Compound, Space group, System, Functional, Remark, Result, lab value
Cu7O4Tl, P2/m, -, r2SCAN+rVV10, -, enthalpy of formation -0.51 eV per atom, -
Fe2MnNi5Pt4, Pmmm, -, GGA-PBEsol, -, magnetic moment per atom 1.18 μB/atom, -
SnGeSi6O16, C2, -2% biaxial strain in the (010) plane, PET-OMat-S (machine-learned potential), -, "strain-induced change in total energy 1.650 meV atom⁻¹; average in-plane normal stress (+ tensile, − compressive) -0.850 GPa", -
Au3RbSe2, P-3m1, -, MACE-MPA-0 (machine-learned potential), -, G_H 3.64 GPa; Young's modulus E in the Hill approximation 9.61 GPa; elastic modulus C11 14.60 GPa; elastic modulus C12 8.92 GPa; elastic modulus C13 7.49 GPa; elastic modulus C33 8.37 GPa, -
Hf2I3P3, Pm, -2% biaxial strain in the (001) plane, rev-vdW-DF2, -, "strain-induced change in total energy 5.348 meV atom⁻¹; average in-plane normal stress (+ tensile, − compressive) -1.504 GPa", -
LiOH, R3m, -3% uniaxial strain along [0001], GGA-PBEsol, -, static dielectric constant 8.0, -
O6Pb2RuTi, P4/mmm, -, LDA, -, density of states within about 0.2 eV of the Fermi energy 0.408 states/eV per atom; largest atomic spin magnetic moment 0.000 μB, -
rutile GeO2, P42/mnm, -, GGA-PBE, -, wavenumber of the lowest-lying optical phonon at the Brillouin zone centre (negative if imaginary) 151.0 cm⁻¹, -
ordered Cd0.5Zn0.5Te, P63mc, -, Stillinger-Weber (force field), -, V/N 31.0 Å3/atom, -
ordered GaSb0.5As0.5, P-4m2, +3.38% shear strain between [100] and [001], HSE06@PBE, -, computed minimum direct band gap 0.718 eV, "unstrained GaSb0.5As0.5 (alloy, F-43m): band gap 0.81 eV"
NiO, Fm-3m, +1.6% biaxial strain in the (110) plane, GGA-PBE, not the ground state, V/N 9.5 Å3/atom, unstrained NiO (Fm-3m): volume 9.08 Å³/atom (diffraction)
SnSi2Ge3, Imm2, +0.5% uniaxial strain along [001], GGA-PBEsol, -, wavenumber of the lowest-lying optical phonon at the Brillouin zone centre (negative if imaginary) 61.56 cm⁻¹, -